Compound	Symmetry	Case	Theory	Remark	Result	measured
stannite Cu2ZnSiTe4	I-42m	Au_Zn defect, substituted fraction x = 1/4	HSE06 hybrid DFT	-	calculated widest gap near the Fermi level 0.856 eV; calculated gap between filled and empty levels 0.000 eV	undoped Cu2ZnSiTe4 (tetragonal, I-42m): band gap 1.47 eV
monoclinic Cu2SiS3	Cc	Fe_Si defect, substituted fraction x = 1/6	r2SCAN+rVV10	-	net spin moment of the cell 4 μB; largest spin moment on one atom 3.426 μB	-
Zr4IrPtNi2Ge8	Cm	-	DFT (PBEsol)	-	density 8.891 g/cm³; mean distance to the nearest neighbour 2.500 Å; lattice constant a 11.32 Å; lattice constant b 7.561 Å; lattice constant c 8.487 Å; β of the conventional cell 131.8 °	-
In4Sb3Se	I-42m	Bi_Sb defect (site 2 of 2), substituted fraction x = 1/12	DFT (PBEsol)	-	substitution energy 0.24 eV	-
MgSc2Sn	P4/mmm	-	r2SCAN meta-GGA	-	lattice constant a 4.540 Å; lattice constant c 4.309 Å	-
SrAs	P-6m2	(11-20) surface, t_film = 12.0 Å	PET-OMat-S (machine-learned potential)	-	surface energy 0.62 J/m²	-
SbSe	P-3m1	-	HSE06+D3(BJ)	-	calculated gap between filled and empty levels 0.000 eV	-
Ge3Te4	C2/m	-	DFT-LDA	-	density of states within about 0.4 eV of the Fermi level 0.474 states/eV per atom	-
Ga3AlN4	Cm	(010) surface, 6.3 Å film	PBE0@PBE	-	calculated smallest direct gap 4.020 eV	Ga3AlN4 (alloy, P63mc): band gap 3.95 eV (film, 106 nm, 300 K, spectroscopic ellipsometry)
Ga3BN2As2	Cm	neutral V_Ga defect (site 2 of 3), cell size N_atoms = 32	OFR2	-	density of states within about 0.4 eV of the Fermi level 0.193 states/eV per atom	-
Cd6S5Se	C2	neutral V_S defect (site 1 of 3), cell size N_atoms = 36	r2SCAN50	-	calculated widest gap near the Fermi level 4.815 eV; calculated gap between filled and empty levels 4.815 eV	-
AlB2-type MgB2	P6/mmm	Cu_Mg defect, 6.25% Cu-doped	r2SCAN meta-GGA	-	density of states within about 0.4 eV of the Fermi level 0.218 states/eV per atom	-
Ga2Al2AsSb3	P-4m2	Zn_Ga defect, substituted fraction x = 1/8	HSE06 hybrid DFT	doubtful: it includes the strain energy of another functional's geometry	substitution energy 0.76 eV	-
Cd4ZnSe5	R3m	(11-20) surface, t_film = 8.5 Å	r2SCAN meta-GGA	-	surface energy 0.34 J/m²	-
Sr2AgGa3	Fmmm	Zn_Ga defect (site 1 of 2), substituted fraction x = 1/18	DFT (PBEsol)	-	substitution energy 0.46 eV	-
Y3Ag8	-	(001) thin film, ~11 Å thick ({210} of the parent cubic lattice), outermost Ag replaced by Li	DFT (PBEsol)	-	density of states within about 0.2 eV of the Fermi level 0.564 states/eV per atom	-
TaW4Mo	P-3m1	neutral Ta_W defect (next to 3 Mo and 5 W), cell size N_atoms = 36	HSEsol	-	density of states within about 0.4 eV of the Fermi level 0.334 states/eV per atom	-
Y3ZnGa3Ge2	P31m	neutral O_i defect, cell size N_atoms = 27	r2SCAN meta-GGA	-	largest shift of a host atom 0.329 Å	-
In5P2Sb3	Cm	-	r2SCAN meta-GGA	-	lattice constant a 7.705 Å; lattice constant b 4.454 Å; lattice constant c 18.43 Å	-
Zn2In3AlO8	R-3m	Cd_In defect, substituted fraction x = 1/6	r2SCAN+rVV10	-	calculated widest gap near the Fermi level 1.705 eV; calculated gap between filled and empty levels 0.000 eV	-
Bi2CuO4	I4/mmm	(100) surface, 3.9 Å film	HSE06 hybrid DFT	doubtful: it includes the strain energy of another functional's geometry	surface energy 0.57 J/m²	-
TaSnSe4	C2/m	sheet, 2 layers	DFT-LDA	doubtful	work function 5.57 eV	-
In5AlAs3Sb3	Amm2	(010) surface, 8.6 Å film	DFT (PBEsol)	-	mean distance to the nearest neighbour 2.759 Å; distance between the film's outermost nuclei 6.182 Å; shortest distance between two atoms 2.671 Å	-
AgAu5In2	C2	-	DFT (PBEsol)	doubtful	density of states within about 0.4 eV of the Fermi level 0.332 states/eV per atom	-